Calculated properties

compound & space group & case & method & remark & result & experimental value \\
\hline
MnF2 & Pca21 & - & r²SCAN+U & - & bulk modulus 97 GPa & MnF2 (rutile, P42/mnm): bulk modulus 89 GPa (ultrasonic) \\
Si19As4 & P3m1 & - & r²SCANh & - & volume 21 Å³/atom & - \\
Li2Nb5Pd & P4mm & - & r2SCAN & - & calculated band gap 0.0 eV & - \\
Si31C33 & P-43m & - & r2SCAN & - & energy of formation -0.2 eV/atom & - \\
CsCl-type ZnZr & - & - & r2SCAN & - & density 7.09 g/cm³; energy above competing phases -29 meV/atom; cohesive energy 3.90 eV/atom; states at Fermi level 0.16 per eV per atom & - \\
Po$_{2}$ScY & P-3m1 & - & r2SCAN & - & volume 30 Å³/atom & - \\
Er10Bi2Pt2Sn7Ge3O42 & C2/m & - & r2SCAN & 4f moments left out & net moment 0.0 μB/atom & - \\
Li2BeBCN & P-6m2 & - & r2SCAN & - & density 2.16 g/cm³; energy above competing phases 37 meV/atom; cohesive energy 4.94 eV/atom & - \\
Rh-Sn-Bi compound Rh$_{6}$Sn$_{5}$Bi & P3 & - & r2SCAN & - & net moment 0.0 μB/atom & - \\
InKSiTe$_{4}$ & I222 & temperature: 900, bands: hse06, carriers: electrons, doping: 19 & strained cells' levels (r²SCAN, without spin-orbit coupling) & - & electrons' deformation potential 2.4 eV & - \\
thallium tin fluoride (TlSnF$_{6}$) & R-3 & - & r2SCAN & - & largest atomic moment 0.22 μB; magnetisation 0.00 T; size of the spin polarisation at Fermi level 0.00 %; lead of parallel spins over the best other order -26 meV per magnetic atom & - \\
palladium chloride (PdCl$_{2}$) & Pnnm & - & HSE06 & - & calculated least direct gap 2.71 eV & - \\
bismuth zinc aluminum selenide (BiZnAlSe$_{4}$) & P4/nnc & - & r²SCAN+rVV10 & - & volume 25 Å³/atom & - \\
ruthenium selenide (RuSe) & P6$_{3}$/mmc & - & HSE06 & - & calculated band gap 0.0 eV & - \\
aluminum fluoride (AlF$_{3}$) & P6$_{3}$22 & - & r2SCAN & - & static permittivity 5 & AlF3 (R-3c): static permittivity 6 \\
titanium germanide (TiGe$_{2}$) & P6$_{2}$22 & (10-11) face & r2SCAN & - & work function 4.5 eV & - \\
tungsten telluride (WTe) & P6$_{3}$/m & - & r²SCAN+rVV10 & - & density 9.48 g/cm³; energy above competing phases 55 meV/atom; cohesive energy 5.48 eV/atom; states at Fermi level 0.55 per eV per atom & - \\
NbVO4 & I41md & - & r²SCAN+U & - & largest atomic moment 1.52 μB; magnetisation 0.35 T; lead of parallel spins over the best other order 6 meV per magnetic atom & - \\
cobalt aluminum germanide (Co$_{2}$AlGe$_{2}$) & P3m1 & - & LDA & - & energy of formation -0.4 eV/atom & - \\
silver nickel cobalt oxide (AgNiCoO$_{4}$) & P-1 & - & r2SCAN & - & calculated band gap 0.4 eV & - \\
Li2Sr5Ca10Si4S18 & P3m1 & - & HSE06 & - & calculated least direct gap 1.54 eV; calculated band gap with spin-orbit coupling 1.52 eV & - \\
samarium titanium oxide (Sm$_{4}$Ti$_{3}$O$_{12}$) & R-3 & - & r2SCAN & - & energy of formation -3.6 eV/atom & - \\
CaTiO3 & R3c & (02-21) surface & r2SCAN & - & surface energy 1.3 J/m2 & - \\
Li-Ca-Cu-Zn compound Li$_{2}$Ca$_{2}$Cu$_{3}$Zn$_{12}$ & R-3m & (11-20) face & r2SCAN & - & surface energy 1.1 J/m2 & - \\
Ca2Bi2TiTa2O12 & P1 & - & r2SCAN & - & bulk modulus 101 GPa & - \\
orthorhombic ZnGeN2 & Pna21 & - & r²SCAN+rVV10 & - & bulk modulus 190 GPa & - \\
O$_{4}$SbSc & I4$_{1}$md & - & r2SCAN & - & calculated least direct gap 2.00 eV & - \\
PtS2 & R-3m & - & r²SCAN+rVV10 & - & net moment 0.0 μB/atom & - \\
In-Pb-Sn-Bi compound In$_{2}$PbSnBi$_{2}$ & P-6m2 & (11-20) face & r2SCAN & - & work function 4.0 eV & - \\
beryllium zinc antimonide (BeZnSb$_{4}$) & P4$_{1}$ & (110) face & r2SCAN & - & surface energy 0.7 J/m2 & - \\
ordered Zr$_{0.75}$Ti$_{0.25}$O$_{2}$ & P2$_{1}$ & - & DD-r²SCANH with spin-orbit coupling & - & calculated band gap 4.5 eV & - \\
lithium calcium aluminum fluoride (LiCaAlF$_{6}$) & P-31c & - & r2SCAN & - & volume 12 Å³/atom & volume 11.63 Å³/atom (diffraction) \\